Computed values

- SrHf2TaS6 in C2/m: r²SCAN average volume per atom 23.6 Å³/atom
- K3PtH6 in P-3m1: HSE06 net magnetization 0.00 Bohr magnetons per atom
- CsReCl4 in P4/mmm: rev-vdW-DF2 density ρ 3.35 g/cc, signed distance to the hull of all other phases (positive above) 81 meV per atom
- ThOS in P4/nmm: HSE06 calculated minimum direct band gap 2.05 eV [observed: band gap 2.22 eV (single crystal, single-crystal optical absorption)]